vdW-DF-C09 predicts that a 2D form of ordered MoSe0.5Te1.5 [C2/m] (2-layer-thick film) has a cleavage energy E_cl of 0.4 J m⁻². r2SCAN meta-GGA predicts that the Rh2LaP2 (100) surface [I4/mmm] (6.2-Å-thick slab) has a mean nearest-neighbor separation of 2.503 Å, a separation of the film's two opposite outermost atomic planes of 4.563 Å and a shortest interatomic contact of 2.285 Å. MS2 predicts that ordered Cd0.75Hg0.25Se [Amm2] has a cell volume per atom of 29 Å^3/atom. HSE12 predicts that the OsRb2F6 (110) surface [Fm-3m] (12.2-Å-thick slab) (remark: doubtful: this k-mesh is coarse for a metal) has an EA of 3.8 eV. r2SCAN meta-GGA gives a N dopant on an O site (N_{O}) in Ba3SiO [Pnma] (substitution level 1/8) a substitutional energy of 4.4 eV. DFT (PBEsol) predicts that a Br dopant on a Se site (Br_{Se}) (next to 2 Hf and 1 Te) in a sheet of HfTeSe4 (substitution level 1/24) (remark: doubtful) has a substitutional energy of 0.0 eV. r2SCAN meta-GGA predicts that Bi2SmLi3 [P-3m1] has a cell volume per atom of 24 Å^3/atom. In the lab, Bi2SmLi3 (P-3m1) shows a volume of 22.88 Å³/atom (200 K, diffraction). BEEF-vdW gives the (10-10) surface of Co5Ni [P-62m] (3.7 Å film) a magnetization M of 1.7 μB/atom. r2SCAN+SOC predicts that Ni6BSi2 [P31m] has a mean density of states in a window of roughly ±0.4 eV centred on E_F of 0.463 states/eV per atom. r2SCAN meta-GGA predicts that the trirutile nickel tantalate (001) surface (18.0-Å-thick slab) has a specific surface energy of 2.5 J m⁻². HSE06+D3(BJ) gives SnTaSe4 [C2/m] a cell volume per atom of 23 Å^3/atom. r2SCAN meta-GGA gives a Zn dopant on an In site (Zn_{In}) (site 2 of 2) in In3AuPd12 [P4/mmm] (substitution level 1/6) a substitutional energy of 0.7 eV.